crystal & symmetry & case & method & remark & result & measured \\
\hline
monoclinic Al4 Cu3 Li1 O8 & C2 & - & r²SCAN & - & CBM effective mass 0.61 m0 & - \\
tetragonal C1 Mo1 Si1 & I4mm & +1.6% biaxial strain in the (001) plane, other dimensions held & GGA-PBEsol & without LO-TO splitting & highest Γ-point phonon frequency 443 cm-1 & - \\
orthorhombic Dy2 O11 Sr2 V4 & Cmmm & - & PBE+U & - & V/N 12 Å^3/atom & - \\
hexagonal BaS (barium sulphide) & P6_3/mmc & started as wurtzite & r²SCAN & - & V/N 40 Å^3/atom & BaS (Fm-3m): volume 32.58 Å³/atom (diffraction) \\
SnO2 & P63mc & - & RPBE+D3 & - & calculated minimum direct band gap 1.807 eV & SnO2 (rutile, P42/mnm): band gap 3.6 eV (single crystal) \\
Hf3VO8 & C2/m & +3% uniaxial strain along [010], other dimensions held & GGA-PBEsol & - & highest spin magnetic moment among all atomic sites 0.815 μB; uniaxial tensile stress (negative in compression) 11.93 GPa & - \\
W3MoSe8 & Imm2 & +0.5% biaxial strain in the (001) plane & CHGNet 0.3.0+D3(BJ) (machine-learned potential) & - & ΔE vs. the undeformed cell 0.296 meV atom⁻¹; average in-plane normal stress (+ tensile, − compressive) 0.504 GPa & - \\
defect chalcopyrite CdAl2Te4 & I-4 & +2% uniaxial strain along [100] & MACE-MPA-0 (machine-learned potential) & - & ΔE vs. the undeformed cell 1.134 meV atom⁻¹; uniaxial tensile stress (negative in compression) 0.535 GPa & - \\
tetragonal Cl4 Cs5 I1 & P4/mmm & - & PET-MAD-S 1.6 (machine-learned potential) & - & ΔHf -2.1 eV per atom & - \\
trigonal Hg4 Mg2 S3 Te3 & P3m1 & - & PET-MAD-S 1.6 (machine-learned potential) & - & Voigt–Reuss–Hill shear modulus 13.97 GPa; Young's modulus (Voigt–Reuss–Hill average) 38.06 GPa; elastic stiffness coefficient c11 67.65 GPa; elastic stiffness coefficient c12 33.83 GPa; elastic stiffness coefficient c13 32.64 GPa; elastic stiffness coefficient c33 81.40 GPa & - \\
Bi4 Ge1 Sn1 Te8 & - & nanosheet, -1% uniaxial strain in its plane, at right angles to a shortest lattice vector & optB86b-vdW & doubtful: the k-points may have missed a band edge, or a crossing of bands & ionization energy 5.2 eV & - \\
trigonal Pb2 S3 Sn1 & P-3m1 & - & SevenNet-0 (machine-learned potential) & - & V/N 26 Å^3/atom & - \\
tetragonal Hf2 O6 Rb1 Y1 & P4/mmm & - & GGA-PBE & - & density 7.527 g/cc; mean nearest-neighbor separation 2.206 Å; unit-cell edge length a 4.099 Å; c-axis length 8.239 Å; ⟨dNN⟩ (Rb site, 12-fold coordination) 3.072 Å & - \\
TiWN2 & R-3m & - & MACE-MPA-0 (machine-learned potential) & - & lowest optical phonon frequency at Γ (imaginary shown as negative) -80.11 cm-1 & - \\
tetragonal YOCl & P4/nmm & - & PET-OMat-S+D3(BJ) (machine-learned potential) & without LO-TO splitting & highest Γ-point phonon frequency 515 cm-1 & - \\
orthorhombic Co1 Lu4 Sn8 & Pmm2 & -0.5% biaxial strain in the (001) plane & MACE-MPA-0 (machine-learned potential) & - & V/N 24 Å^3/atom & - \\